Relaxed structures from a DFT study of interstitial Ag in MgF2 (P42/mnm)

They can include metastable forms and reference structures, such as a clean host or a free molecule. Learned potentials proposed many of the starting structures, and made any amorphous part.

A periodic cell (AgF52Mg26, charge +1), relaxed in r2SCAN:
79
Lattice="9.2388 0 -3.0447 0 4.6194 -9.1341 4.6194 9.2388 0" pbc="T T T"
F 10.222 12.947 -10.75
Mg 6.956 6.993 -10.67
F 8.286 10.084 -10.698
Mg 11.556 11.493 -10.664
F 8.315 5.531 -10.64
F 10.153 8.407 -10.645
Mg 4.909 4.573 -9.19
F 6.113 6.048 -9.152
F 1.135 6.273 -9.202
F 3.214 7.852 -9.162
F 6.027 10.631 -9.156
F 8.114 12.191 -9.198
Mg 9.189 4.614 -9.111
F 7.855 7.864 -9.137
Mg 4.623 9.239 -9.146
Mg 9.231 9.263 -9.134
F 10.627 10.648 -9.126
F 12.37 12.492 -9.12
Ag 2.323 4.618 -8.414
F 5.54 3.716 -7.577
F 8.352 5.566 -7.619
F 3.958 5.794 -7.558
Mg 6.96 6.967 -7.598
Mg 2.355 7.17 -7.563
F 10.158 8.304 -7.631
F 5.544 8.353 -7.609
F 3.721 10.115 -7.595
F 8.333 10.066 -7.577
F 12.969 10.16 -7.601
Mg 6.895 11.307 -7.559
Mg 11.556 11.523 -7.596
F 5.281 12.695 -7.552
F 3.164 3.264 -6.195
F 1.458 5.981 -6.201
F 7.817 3.237 -6.092
Mg 4.671 4.646 -6.064
Mg 9.212 4.631 -6.098
F 6.081 6.016 -6.076
F 10.623 6.013 -6.116
F 7.852 7.854 -6.071
Mg 4.636 9.226 -6.053
Mg 9.279 9.202 -6.077
F 10.614 10.644 -6.102
F 3.215 7.896 -6.01
F 6.041 10.576 -6.009
F 12.86 10.132 -4.653
Mg 2.322 2.333 -4.562
Mg 6.887 2.325 -4.586
F 0.901 3.711 -4.58
F 5.503 3.708 -4.557
F 10.169 3.762 -4.616
F 3.696 5.516 -4.582
F 8.33 5.544 -4.565
Mg 2.308 6.91 -4.556
Mg 6.95 6.941 -4.564
Mg 11.508 6.883 -4.582
F 10.146 8.315 -4.555
F 8.356 10.184 -4.577
F 5.534 8.31 -4.547
F 3.243 3.213 -3.055
F 7.855 3.196 -3.086
Mg 9.231 4.609 -3.076
F 5.993 6.043 -3.057
F 12.408 7.786 -3.075
Mg 4.634 9.224 -3.05
Mg 9.226 9.256 -3.059
Mg 13.589 9.277 -3.101
F 1.425 1.387 -3.036
F 6.023 1.406 -3.027
Mg 4.611 4.639 -3.043
F 10.636 5.983 -3.042
F 3.239 7.808 -3.026
F 7.824 7.864 -3.027
Mg 2.3 2.36 -1.558
Mg 6.937 6.882 -1.558
F 5.535 3.728 -1.53
F 3.699 5.516 -1.519
F 3.697 0.864 -1.416
F 5.563 8.388 -1.416

A periodic cell (AgF52Mg26, charge -1), relaxed in r2SCAN:
79
Lattice="9.2388 0 -3.0447 0 4.6194 -9.1341 4.6194 9.2388 0" pbc="T T T"
F 8.231 9.983 -10.797
F 10.324 13.035 -10.802
F 8.318 5.525 -10.676
Mg 6.968 6.973 -10.685
Mg 11.626 11.574 -10.666
F 10.177 8.432 -10.611
F 8.421 11.994 -9.434
Mg 4.81 4.54 -9.236
F 6.09 6.026 -9.176
F 3.208 7.909 -9.156
Mg 4.644 9.256 -9.152
Mg 9.185 9.349 -9.162
F 6.07 10.62 -9.155
F 7.687 3.326 -9.056
Mg 9.205 4.625 -9.137
F 10.584 6.095 -9.097
F 7.837 7.865 -9.129
F 10.689 10.641 -9.146
Ag 2.387 4.606 -8.425
F 5.534 3.762 -7.566
F 8.331 5.569 -7.624
Mg 6.905 6.934 -7.602
Mg 11.511 6.983 -7.613
Mg 2.33 7.079 -7.566
F 5.557 8.377 -7.608
F 10.114 8.386 -7.623
F 3.732 10.145 -7.62
F 8.283 10.125 -7.571
F 12.972 10.212 -7.612
Mg 11.519 11.563 -7.599
Mg 6.867 11.469 -7.537
F 5.083 12.524 -7.415
F 4.084 6.064 -7.349
F 7.84 3.244 -6.092
Mg 4.618 4.688 -6.078
Mg 9.217 4.668 -6.121
F 10.609 6.07 -6.121
F 7.84 7.856 -6.083
Mg 9.226 9.247 -6.096
Mg 4.621 9.251 -6.08
F 10.609 10.665 -6.101
F 3.264 3.185 -5.991
F 6.166 5.965 -6.018
F 3.135 8.004 -6.004
F 6.068 10.555 -5.99
F 10.239 3.847 -4.686
F 12.866 10.119 -4.653
Mg 6.918 2.338 -4.596
F 0.897 3.718 -4.569
F 5.531 3.74 -4.564
F 8.376 5.555 -4.558
Mg 11.53 6.918 -4.592
F 5.515 8.306 -4.579
F 10.149 8.334 -4.605
F 8.344 10.158 -4.565
Mg 2.315 2.321 -4.526
F 3.693 5.577 -4.546
Mg 6.969 6.941 -4.549
F 6.046 1.44 -3.084
F 3.24 3.248 -3.052
F 7.86 3.208 -3.109
Mg 4.63 4.65 -3.056
Mg 9.301 4.565 -3.091
F 6.025 6.037 -3.063
F 12.438 7.839 -3.13
F 3.186 7.862 -3.067
F 7.87 7.87 -3.062
Mg 4.607 9.239 -3.081
Mg 9.282 9.266 -3.091
Mg 13.776 9.262 -3.112
F 1.407 1.397 -3.032
F 10.661 6.023 -3.037
F 3.823 0.994 -1.61
F 5.463 8.267 -1.626
Mg 2.323 2.346 -1.531
F 5.54 3.724 -1.539
F 3.719 5.546 -1.537
Mg 6.983 6.922 -1.539
F 1.006 1.857 -0.161

A periodic cell (AgF128Mg64, charge +1), relaxed in r2SCAN:
193
Lattice="-9.2388 -9.2388 0 9.2388 -9.2388 0 0 -9.2388 12.1788" pbc="T T T"
Mg -2.639 -9.293 -0.001
F -1.143 -8.481 1.327
F -0.884 -17.582 1.506
Mg -2.287 -16.178 1.516
F -3.671 -14.76 1.519
F 0.915 -14.711 1.515
F -0.908 -12.992 1.532
F 3.693 -12.915 1.509
Mg -6.929 -11.653 1.54
Mg 2.312 -11.541 1.534
Mg 6.942 -11.529 1.515
F -8.221 -10.117 1.499
F -3.509 -10.099 1.525
F 5.539 -10.133 1.507
F 3.688 -8.336 1.516
Mg 2.32 -6.913 1.53
F 0.922 -5.512 1.52
F -3.714 -5.428 1.547
F -0.939 -3.74 1.532
Mg 2.297 -16.044 1.582
F -5.57 -13.09 1.581
Mg -2.331 -11.725 1.605
F 0.901 -10.132 1.56
Mg -2.324 -6.756 1.571
F -5.529 -8.062 1.939
Mg 0.04 -18.468 3.031
F -3.216 -17.071 3.03
F -1.376 -15.268 3.039
F 6.014 -12.415 3.037
F -5.94 -10.674 3.002
F -1.391 -10.7 3.042
F 3.224 -10.635 3.042
F 7.888 -10.642 3.021
Mg 4.627 -9.235 3.031
F -3.143 -7.825 3.035
F 1.314 -7.829 2.999
F 1.349 -16.995 3.062
F 3.149 -15.101 3.111
Mg -4.622 -13.93 3.075
Mg 0.022 -13.87 3.076
Mg 4.599 -13.785 3.067
F -3.254 -12.493 3.104
F -7.847 -12.445 3.069
F 1.391 -12.439 3.051
Mg -0.039 -9.268 3.077
Mg -4.566 -9.231 3.094
F 3.226 -6.08 3.064
F -1.341 -6.033 3.065
Mg 0.019 -4.605 3.053
F 0.961 -19.366 4.543
F 5.539 -14.755 4.543
Mg 6.948 -11.534 4.546
F 5.556 -10.132 4.546
F 3.69 -8.348 4.543
F -0.91 -17.59 4.553
F 3.728 -17.563 4.614
Mg -2.287 -16.179 4.555
Mg 2.325 -16.157 4.581
F -3.691 -14.789 4.585
F 0.916 -14.754 4.599
F -5.529 -12.974 4.569
F -0.911 -12.953 4.572
F 8.326 -12.954 4.557
F 3.721 -12.905 4.596
Mg -2.305 -11.565 4.609
Mg -6.888 -11.539 4.562
Mg 2.312 -11.533 4.579
F -3.671 -10.142 4.589
F 0.912 -10.139 4.572
F -0.928 -8.351 4.57
Mg 2.289 -6.954 4.566
Mg -2.303 -6.919 4.593
F 0.925 -5.526 4.559
F 1.4 -21.675 6.073
F -1.371 -19.889 6.07
Mg 0.014 -18.483 6.063
Mg 4.63 -18.469 6.117
F -3.207 -17.077 6.073
F 1.389 -17.074 6.089
F 6.028 -17.074 6.099
F -6.009 -15.269 6.068
F -1.379 -15.262 6.08
F 3.229 -15.262 6.105
Mg -9.226 -13.85 6.072
Mg -4.613 -13.868 6.091
Mg 4.626 -13.862 6.082
Mg 0.01 -13.846 6.1
F -3.216 -12.459 6.111
F 6.027 -12.457 6.061
F 1.399 -12.433 6.101
F -5.996 -10.634 6.083
F -1.378 -10.648 6.103
F 3.243 -10.633 6.09
Mg 0.009 -9.244 6.11
Mg 4.633 -9.233 6.056
F 1.388 -7.84 6.083
F -1.38 -6.024 6.09
F -0.908 -22.194 7.6
Mg -2.3 -20.804 7.564
Mg 2.313 -20.773 7.594
F -3.668 -19.382 7.584
F 0.916 -19.377 7.601
F -5.509 -17.567 7.559
F -0.923 -17.588 7.601
F 3.688 -17.584 7.63
Mg -6.913 -16.163 7.592
Mg -2.299 -16.159 7.577
Mg 2.288 -16.188 7.607
Mg 6.951 -16.177 7.617
F -8.324 -14.761 7.574
F -3.701 -14.76 7.629
F 0.924 -14.76 7.614
F 5.548 -14.785 7.588
F -0.917 -12.951 7.615
F 3.711 -12.967 7.605
F -5.518 -12.908 7.576
Mg -2.296 -11.534 7.626
Mg 2.349 -11.535 7.611
F -3.688 -10.13 7.627
F 0.956 -10.128 7.629
F -0.913 -8.35 7.62
Mg 0.024 -23.11 9.096
F -3.251 -21.73 9.07
F 1.393 -21.68 9.121
F -1.386 -19.939 9.132
F 3.224 -19.875 9.129
Mg -4.564 -18.47 9.079
Mg -0.035 -18.505 9.095
Mg 4.624 -18.472 9.142
F -3.138 -17.067 9.133
F 6.02 -17.068 9.142
F -7.888 -17 9.111
F -1.342 -15.269 9.106
F 3.225 -15.314 9.109
F 7.86 -15.266 9.133
F -6.092 -15.102 9.061
Mg 4.618 -13.927 9.098
Mg -4.64 -13.788 9.104
Mg 0.016 -13.84 9.119
F -3.227 -12.416 9.135
F 1.39 -12.442 9.104
Mg 0.037 -9.23 9.142
F 1.315 -17.064 9.172
F 3.299 -10.672 9.173
F -1.356 -10.639 9.15
F -5.523 -17.296 10.233
F -0.906 -22.231 10.641
Mg -2.328 -20.962 10.569
Mg 2.313 -20.781 10.637
F 0.905 -19.37 10.612
F -3.505 -19.335 10.648
Mg 2.319 -16.148 10.642
Mg -6.942 -16.046 10.59
Mg -2.323 -15.997 10.598
F -3.714 -14.668 10.623
F 3.668 -13.09 10.594
F -0.94 -12.977 10.641
Mg 2.309 -11.653 10.634
F 0.913 -23.953 10.658
F 3.694 -22.154 10.661
F 5.536 -19.373 10.665
F 3.685 -17.573 10.656
F 8.355 -17.579 10.666
Mg 6.95 -16.177 10.657
F 5.567 -14.759 10.655
F 0.922 -14.749 10.65
Mg -2.299 -11.529 10.656
F 1.016 -10.12 10.675
F -1.137 -17.719 10.843
F 1.444 -26.264 12.176
F -1.369 -24.511 12.176
F 3.234 -24.469 12.175
Mg 0.005 -23.096 12.176
Mg 4.609 -23.042 12.174
F -3.229 -21.704 12.176
F 6.02 -21.664 12.175
F 1.359 -21.64 12.175
F -5.89 -20.379 12.177
F -1.371 -19.969 12.176
F 3.176 -19.841 12.176
Mg -9.202 -18.474 12.175
Mg 0.191 -18.523 12.175
Mg 4.619 -18.465 12.175
Ag -5.545 -18.268 12.174
F 6.024 -17.072 12.175
F 1.377 -17.037 12.175
F -3.292 -16.802 12.174
F -1.368 -15.254 12.174
F 3.232 -15.291 12.176
Mg -0.011 -13.85 12.175
Mg 4.598 -13.879 12.177
F 1.315 -12.465 12.177
F -1.352 -10.648 12.175

A periodic cell (AgF128Mg64, atomic moments summing to 0.6 μB), relaxed in r2SCAN:
193
Lattice="-9.2388 -9.2388 0 9.2388 -9.2388 0 0 -9.2388 12.1788" pbc="T T T"
F -1.397 -6.011 0.009
F -3.22 -3.239 0.009
Ag -6.911 -9.242 0.73
F -0.948 -17.592 1.543
Mg -2.32 -16.163 1.52
F -3.693 -14.769 1.506
F -5.533 -13.045 1.549
F -0.927 -12.953 1.509
F 3.696 -12.967 1.521
Mg -2.303 -11.562 1.514
Mg 2.305 -11.551 1.52
Mg 6.927 -11.549 1.54
F 0.905 -10.155 1.516
F 5.514 -10.161 1.517
F -3.672 -10.128 1.536
F -0.894 -8.328 1.517
F 3.713 -8.338 1.519
Mg -2.309 -6.94 1.538
Mg 2.317 -6.938 1.52
F -3.714 -5.539 1.532
F 0.925 -5.522 1.522
F -0.905 -3.709 1.531
Mg 2.34 -15.978 1.583
F 0.911 -14.684 1.55
Mg -6.954 -11.741 1.576
F -8.648 -10.485 1.665
F -5.21 -7.97 1.691
F 1.378 -17.047 3.048
F -1.404 -15.256 3.04
F -3.219 -12.467 3.037
F 6.023 -12.475 3.048
F -5.996 -10.678 3.05
F -1.397 -10.65 3.044
F 3.221 -10.642 3.036
Mg -0.001 -9.244 3.041
Mg 4.623 -9.247 3.042
F 1.401 -7.847 3.036
F -1.4 -6.016 3.046
Mg -0.049 -18.498 3.077
F -3.223 -17.078 3.051
F 3.175 -15.154 3.136
Mg -4.597 -13.896 3.057
Mg -0.024 -13.828 3.058
Mg 4.634 -13.843 3.056
F -7.804 -12.559 3.126
F 1.39 -12.445 3.053
F 7.741 -10.607 3.103
Mg -4.571 -9.222 3.075
F -3.11 -7.886 3.104
F 3.231 -6.044 3.053
Mg -0.012 -4.645 3.055
F 0.912 -19.397 4.577
F -0.91 -17.565 4.591
F 3.71 -17.562 4.577
Mg -2.304 -16.172 4.569
Mg 2.292 -16.168 4.593
F -3.696 -14.779 4.577
F 0.884 -14.77 4.572
F 5.537 -14.777 4.567
F -5.507 -12.957 4.571
F 8.324 -12.953 4.569
F -0.922 -12.944 4.578
F 3.735 -12.922 4.579
Mg -6.913 -11.557 4.59
Mg -2.315 -11.552 4.567
Mg 6.904 -11.564 4.585
Mg 2.318 -11.546 4.562
F -3.708 -10.161 4.587
F 0.915 -10.156 4.559
F 5.502 -10.165 4.577
F -0.878 -8.325 4.577
F 3.708 -8.333 4.559
Mg -2.28 -6.927 4.585
Mg 2.305 -6.944 4.562
F 0.891 -5.563 4.576
F -1.406 -19.884 6.09
Mg -0.005 -18.491 6.1
Mg 4.624 -18.475 6.097
F -3.218 -17.083 6.086
F 1.389 -17.086 6.097
F -6.021 -15.261 6.077
F -1.399 -15.258 6.089
F 3.211 -15.262 6.1
Mg -4.618 -13.866 6.092
Mg -0.002 -13.858 6.092
Mg 4.617 -13.871 6.083
F -7.831 -12.465 6.098
F -3.221 -12.465 6.087
F 1.404 -12.465 6.077
F 6.016 -12.474 6.098
F -6.01 -10.64 6.095
F -1.399 -10.644 6.085
F 3.216 -10.634 6.086
Mg 0.009 -9.253 6.079
Mg 4.615 -9.236 6.077
F 1.407 -7.855 6.086
F -3.21 -7.844 6.092
F -1.391 -6.019 6.099
Mg 0.006 -4.62 6.084
F -0.916 -22.188 7.592
Mg -2.316 -20.792 7.607
Mg 2.318 -20.785 7.613
F -3.708 -19.388 7.592
F 0.921 -19.387 7.606
F -5.531 -17.563 7.591
F -0.911 -17.575 7.616
F 3.698 -17.581 7.603
Mg -6.935 -16.169 7.593
Mg -2.304 -16.169 7.602
Mg 2.3 -16.181 7.614
Mg 6.938 -16.176 7.609
F -8.33 -14.767 7.604
F -3.705 -14.773 7.605
F 0.908 -14.774 7.609
F 5.538 -14.781 7.591
F -5.528 -12.953 7.609
F -0.914 -12.952 7.605
F 3.712 -12.962 7.603
Mg -2.314 -11.554 7.602
Mg 2.32 -11.559 7.593
F -3.709 -10.151 7.614
F 0.916 -10.162 7.596
F -0.908 -8.34 7.595
Mg -0.008 -23.072 9.109
F -3.22 -21.715 9.121
F 1.389 -21.671 9.115
F -1.367 -19.907 9.111
F 3.221 -19.879 9.135
Mg -4.614 -18.466 9.096
Mg 0.009 -18.49 9.131
Mg 4.611 -18.475 9.13
F -7.844 -17.083 9.118
F -3.213 -17.061 9.12
F 1.397 -17.087 9.136
F 5.99 -17.059 9.115
F -6.011 -15.263 9.103
F -1.392 -15.25 9.119
F 3.233 -15.299 9.114
F 7.842 -15.254 9.125
Mg -4.619 -13.869 9.126
Mg 0 -13.857 9.126
Mg 4.63 -13.897 9.107
F -3.227 -12.474 9.118
F 1.392 -12.462 9.101
F -1.404 -10.665 9.122
F 3.227 -10.644 9.116
Mg -0.003 -9.259 9.102
F 0.951 -23.903 10.593
F -0.919 -22.193 10.65
F 3.716 -22.192 10.648
Mg -2.289 -20.807 10.631
F -3.604 -19.353 10.554
F 5.513 -19.4 10.639
F -0.892 -17.564 10.64
F 8.232 -17.61 10.566
F -5.488 -17.547 10.635
Mg -2.277 -16.152 10.638
Mg 6.912 -16.159 10.638
Mg -6.947 -16.122 10.618
F 0.907 -14.771 10.648
F 5.545 -14.771 10.647
F 3.666 -13.067 10.586
Mg -2.341 -11.574 10.638
Mg 2.329 -11.606 10.616
F 0.87 -10.178 10.645
Mg 2.308 -20.797 10.652
F 0.911 -19.395 10.659
F 3.708 -17.573 10.657
Mg 2.313 -16.17 10.652
F -3.704 -14.774 10.655
F -0.915 -12.954 10.654
F 1.048 -25.987 12.03
F -5.656 -20.234 12.018
Mg -4.415 -18.521 12.107
Mg 9.043 -18.452 12.121
F -3.131 -17.09 12.148
F -1.399 -24.505 12.17
F 3.198 -24.467 12.156
Mg 0.005 -23.103 12.159
F -3.223 -21.692 12.157
F 1.394 -21.69 12.177
F -1.419 -19.863 12.165
F 3.218 -19.887 12.175
F 7.746 -19.874 12.151
Mg 0.003 -18.477 12.173
Mg 4.617 -18.489 12.173
F 1.402 -17.079 12.175
F 6.033 -17.097 12.17
F 3.228 -15.277 12.177
Mg -4.61 -13.859 12.177
Mg -0.008 -13.868 12.177
Mg 4.615 -13.86 12.154
F 1.42 -12.496 12.156

A periodic cell (AgF128Mg64, charge +2, atomic moments summing to 1 μB), relaxed in r2SCAN with forces of up to 0.11 eV/Å left:
193
Lattice="-9.2388 -9.2388 0 9.2388 -9.2388 0 0 -9.2388 12.1788" pbc="T T T"
F -1.378 -15.261 0.001
Mg -0.028 -13.829 0
Mg 4.623 -13.835 0
F -3.219 -12.443 -0.001
F 6.009 -12.447 0
F -6.008 -10.701 0.001
F -1.326 -10.749 0
F 3.186 -10.628 0.001
Mg 4.618 -9.229 0
F -7.777 -7.83 0.001
F 6.014 -7.823 -0.001
F -5.912 -6.216 0.001
F 3.234 -6.024 0
Mg 0.028 -4.583 -0.001
Mg 4.623 -4.642 0
F 1.405 -3.191 0
F -1.364 -1.425 -0.001
Mg 0.002 -0.018 -0.001
F -1.129 -8.475 1.317
F -0.885 -17.571 1.506
Mg -2.299 -16.173 1.52
F -3.677 -14.741 1.53
F 0.918 -14.693 1.498
F -5.519 -12.968 1.522
F -0.92 -12.99 1.548
F 3.657 -12.996 1.496
Mg 2.319 -11.562 1.537
Mg 6.933 -11.542 1.517
F -8.248 -10.101 1.521
F -3.52 -10.056 1.476
F 5.538 -10.141 1.502
F 3.685 -8.338 1.515
Mg 2.327 -6.905 1.527
F -3.712 -5.465 1.542
F 0.927 -5.504 1.516
F -0.922 -3.733 1.526
Mg 2.209 -16.066 1.631
Mg -2.333 -11.715 1.609
Mg -6.92 -11.581 1.553
F 0.919 -10.137 1.574
Mg -2.279 -6.743 1.587
F -5.654 -8.278 1.95
Mg 0.003 -18.475 3.049
F -3.217 -17.073 3.028
F -1.368 -15.273 3.038
F 6.005 -12.438 3.028
F -5.911 -10.692 3.037
F -1.408 -10.679 3.038
F 3.239 -10.662 3.037
F 7.871 -10.652 3.021
Mg 4.629 -9.243 3.023
F -3.177 -7.818 3.008
F 1.317 -7.823 2.992
F 3.218 -6.04 3.044
F 1.32 -16.999 3.095
F 3.194 -15.204 3.086
Mg -4.633 -13.891 3.066
Mg 0.014 -13.867 3.084
Mg 4.599 -13.814 3.071
F -3.263 -12.46 3.111
F -7.828 -12.437 3.057
F 1.39 -12.448 3.05
Mg -0.02 -9.274 3.087
F -1.33 -6.033 3.084
Mg 0.035 -4.596 3.057
Mg -4.518 -9.291 3.152
F 0.96 -19.366 4.544
F 5.538 -14.768 4.546
Mg 6.942 -11.549 4.545
F 5.555 -10.141 4.537
F 3.688 -8.346 4.525
F -0.923 -17.594 4.569
F 3.735 -17.581 4.608
Mg -2.296 -16.175 4.554
Mg 2.324 -16.173 4.614
F -3.692 -14.777 4.567
F 0.936 -14.753 4.592
F -5.534 -12.972 4.577
F -0.909 -12.96 4.576
F 8.333 -12.956 4.556
F 3.705 -12.942 4.587
Mg -2.29 -11.575 4.628
Mg -6.896 -11.545 4.58
Mg 2.315 -11.544 4.577
F -3.644 -10.148 4.638
F 0.914 -10.147 4.574
F -0.94 -8.36 4.561
Mg -2.305 -6.924 4.603
Mg 2.296 -6.947 4.55
F 0.934 -5.522 4.56
Mg 4.63 -9.235 6.033
F 1.4 -21.683 6.081
F -1.361 -19.902 6.061
Mg 0.013 -18.49 6.07
Mg 4.625 -18.47 6.146
F -3.218 -17.073 6.074
F 1.389 -17.079 6.113
F 6.014 -17.067 6.104
F -5.999 -15.285 6.063
F -1.377 -15.268 6.08
F 3.238 -15.275 6.116
Mg -9.222 -13.859 6.075
Mg -4.61 -13.878 6.089
Mg 0.013 -13.853 6.104
Mg 4.627 -13.869 6.09
F -3.217 -12.471 6.122
F 6.028 -12.47 6.057
F 1.394 -12.437 6.096
F -1.371 -10.66 6.118
F -5.992 -10.64 6.096
F 3.244 -10.638 6.082
Mg 0.004 -9.248 6.108
F 1.388 -7.845 6.066
F -1.379 -6.029 6.098
F -3.639 -19.389 7.541
F -0.903 -22.2 7.603
Mg -2.283 -20.815 7.551
Mg 2.318 -20.788 7.601
F 0.92 -19.388 7.604
F -5.5 -17.586 7.57
F -0.933 -17.6 7.616
Mg -6.914 -16.182 7.565
Mg -2.3 -16.167 7.575
Mg 2.295 -16.178 7.628
Mg 6.938 -16.171 7.625
F -8.302 -14.76 7.587
F -3.701 -14.776 7.633
F 0.933 -14.754 7.619
F 5.544 -14.771 7.611
F -0.913 -12.953 7.623
F 3.702 -12.965 7.602
F -5.533 -12.949 7.592
Mg -2.305 -11.547 7.635
Mg 2.337 -11.539 7.599
F -3.691 -10.138 7.642
F 0.95 -10.127 7.633
F -0.93 -8.353 7.611
F 3.686 -17.581 7.653
Mg -4.516 -18.533 9.027
Mg 0.017 -23.109 9.095
F -3.261 -21.695 9.067
F 1.394 -21.692 9.129
F -1.4 -19.92 9.141
F 3.237 -19.901 9.14
Mg -0.014 -18.515 9.09
F -7.919 -17.006 9.083
F -1.331 -15.271 9.094
F 3.216 -15.272 9.134
F 7.867 -15.27 9.14
F -6.047 -15.209 9.095
Mg 4.603 -13.884 9.113
Mg -4.64 -13.821 9.107
Mg 0.031 -13.83 9.122
F 1.406 -12.431 9.123
F 3.326 -10.691 9.142
Mg -0.004 -9.235 9.13
Mg 4.624 -18.479 9.156
F -3.172 -17.062 9.168
F 1.316 -17.056 9.182
F 6.016 -17.069 9.152
F -3.237 -12.442 9.151
F -1.376 -10.649 9.158
F -5.651 -17.519 10.231
Mg -7.031 -16.072 10.548
F -0.918 -22.23 10.63
Mg -2.33 -20.954 10.569
Mg 2.322 -20.802 10.64
F 0.923 -19.375 10.603
Mg -2.279 -15.984 10.589
F -3.714 -14.707 10.636
F 5.56 -14.737 10.649
Mg 2.317 -11.579 10.626
F 0.915 -23.938 10.681
F 3.659 -22.236 10.682
F 5.533 -19.383 10.676
F -3.518 -19.298 10.7
F 3.68 -17.575 10.664
F 8.353 -17.566 10.674
Mg 6.938 -16.17 10.659
Mg 2.325 -16.14 10.65
F 0.926 -14.74 10.66
F -0.925 -12.972 10.654
F 3.718 -12.966 10.659
Mg -2.31 -11.543 10.661
F 0.989 -10.101 10.658
F -1.126 -17.715 10.862
F 1.344 -21.635 12.177
Mg -2.521 -18.522 12.177
Mg 0.251 -18.538 12.177
Ag -5.419 -17.921 12.177
F 1.387 -17.026 12.177
F -3.315 -16.831 12.178
F -1.364 -15.251 12.177

A periodic cell (AgF52Mg26, charge +1), relaxed in r2SCAN with forces of up to 0.13 eV/Å left:
79
Lattice="9.2388 0 -3.0447 0 4.6194 -9.1341 4.6194 9.2388 0" pbc="T T T"
F 8.28 5.53 -10.663
Mg 6.897 6.923 -10.672
F 10.136 8.28 -10.699
Mg 11.552 11.529 -10.667
F 8.342 10.148 -10.57
F 10.099 12.919 -10.574
Mg 4.577 4.764 -9.174
F 5.96 6.095 -9.156
F 7.857 7.724 -9.152
Mg 9.235 9.057 -9.176
F 5.933 10.623 -9.179
F 12.487 12.442 -9.169
Mg 9.196 4.675 -9.121
F 1.379 5.992 -9.136
F 10.608 6.032 -9.111
F 3.212 7.782 -9.121
Mg 4.577 9.183 -9.141
F 10.753 10.506 -9.133
F 7.693 12.537 -9.117
Ag 9.232 11.515 -7.711
F 0.812 3.743 -7.597
F 5.82 4.046 -7.585
F 3.679 5.497 -7.593
F 8.287 5.501 -7.582
Mg 2.279 6.892 -7.615
Mg 6.906 6.91 -7.595
Mg 11.539 6.928 -7.587
F 5.528 8.319 -7.614
F 10.13 8.328 -7.594
F 7.979 9.79 -7.586
F 3.731 10.13 -7.602
F 13.002 10.075 -7.594
Mg 6.587 11.488 -7.594
Mg 11.861 11.57 -7.583
F 3.114 3.249 -6.108
Mg 9.245 4.643 -6.058
F 10.609 6.04 -6.08
F 3.198 7.797 -6.089
Mg 4.615 9.149 -6.078
F 10.706 10.573 -6.105
F 7.891 3.205 -6.011
Mg 4.593 4.732 -6.033
F 5.956 6.095 -6.039
F 7.858 7.727 -6.041
Mg 9.224 9.083 -6.021
F 5.931 10.623 -6.015
F 0.858 3.696 -4.56
F 5.478 3.677 -4.611
F 8.332 10.137 -4.607
F 12.93 10.142 -4.572
Mg 2.273 2.293 -4.537
Mg 6.917 2.299 -4.537
F 10.151 3.725 -4.548
F 3.672 5.524 -4.519
F 8.308 5.513 -4.537
Mg 6.918 6.901 -4.526
Mg 11.549 6.896 -4.547
F 5.535 8.291 -4.535
F 10.147 8.287 -4.51
Mg 9.186 0.014 -3.051
F 3.191 3.205 -3.05
F 1.377 1.38 -3.031
F 5.994 1.377 -3.046
F 7.803 3.234 -3.034
Mg 4.596 4.587 -3.03
Mg 9.216 4.62 -3.037
F 6.007 5.972 -3.03
F 10.621 6.005 -3.017
F 3.202 7.826 -3.023
F 7.826 7.82 -3.014
F 12.436 7.829 -3.037
Mg 4.632 9.189 -3.015
Mg 9.219 9.219 -3.034
F 3.675 0.924 -1.564
Mg 2.267 2.31 -1.521
F 5.51 3.695 -1.528
F 3.667 5.482 -1.516
Mg 6.891 6.904 -1.527
F 5.497 8.299 -1.497

A periodic cell (AgF52Mg26, charge +1), relaxed in r2SCAN with forces of up to 0.21 eV/Å left:
79
Lattice="9.2388 0 -3.0447 0 4.6194 -9.1341 4.6194 9.2388 0" pbc="T T T"
Mg 11.687 11.553 -10.75
F 10.208 12.914 -10.842
F 8.445 5.603 -10.739
Mg 7.036 6.959 -10.686
F 10.085 8.435 -10.641
F 8.333 10.261 -10.625
Mg 9.184 4.672 -9.127
F 6.559 5.817 -9.148
F 1.412 6.038 -9.148
Ag 4.446 6.05 -9.121
F 10.486 6.125 -9.06
F 3.067 7.939 -9.127
F 7.814 7.933 -9.127
Mg 4.577 9.268 -9.14
Mg 9.194 9.278 -9.122
F 5.982 10.621 -9.138
F 10.489 10.899 -9.136
F 7.713 12.442 -9.134
F 12.383 12.497 -9.134
Mg 9.544 12.651 -9.134
F 5.475 8.218 -7.68
F 12.92 10.112 -7.674
Mg 7.035 6.941 -7.578
Mg 11.521 6.956 -7.6
F 10.145 8.418 -7.63
F 3.73 10.134 -7.579
F 8.339 10.247 -7.632
Mg 6.824 11.537 -7.578
F 5.459 12.932 -7.59
F 8.397 5.565 -7.525
Mg 2.118 6.977 -7.545
Mg 11.686 11.555 -7.507
F 5.581 3.678 -7.425
F 3.407 5.518 -7.268
F 3.183 3.193 -6.095
Mg 9.272 4.639 -6.074
F 5.995 6.034 -6.119
F 10.647 6.035 -6.081
F 3.146 7.88 -6.097
F 7.813 7.911 -6.082
Mg 4.632 9.155 -6.095
Mg 9.24 9.29 -6.102
F 5.994 10.574 -6.097
F 10.683 10.641 -6.079
F 7.884 3.234 -6.024
Mg 4.564 4.633 -6
F 8.327 0.937 -4.563
Mg 2.267 2.313 -4.587
F 0.86 3.705 -4.607
F 8.329 5.585 -4.586
Mg 6.906 6.924 -4.578
Mg 11.542 6.954 -4.595
F 5.498 8.294 -4.556
F 10.141 8.347 -4.602
F 8.316 10.191 -4.617
Mg 6.919 2.329 -4.532
F 5.487 3.689 -4.531
F 10.094 3.763 -4.531
F 3.681 5.557 -4.508
F 1.244 1.47 -3.126
F 3.121 3.269 -3.055
F 6.006 5.96 -3.055
F 7.824 7.804 -3.06
F 12.517 7.844 -3.102
F 3.189 7.874 -3.054
Mg 4.576 9.245 -3.064
Mg 9.201 9.254 -3.133
F 6.021 1.41 -3.007
F 7.816 3.311 -3.044
Mg 4.576 4.592 -3.024
Mg 9.202 4.721 -3.049
F 10.683 6.029 -3.046
F 3.436 0.902 -1.865
Mg 2.136 2.344 -1.605
Mg 6.826 6.921 -1.569
F 5.509 8.346 -1.563
F 5.46 3.607 -1.463
F 3.716 5.55 -1.52
Mg 0.032 0.013 -0.034
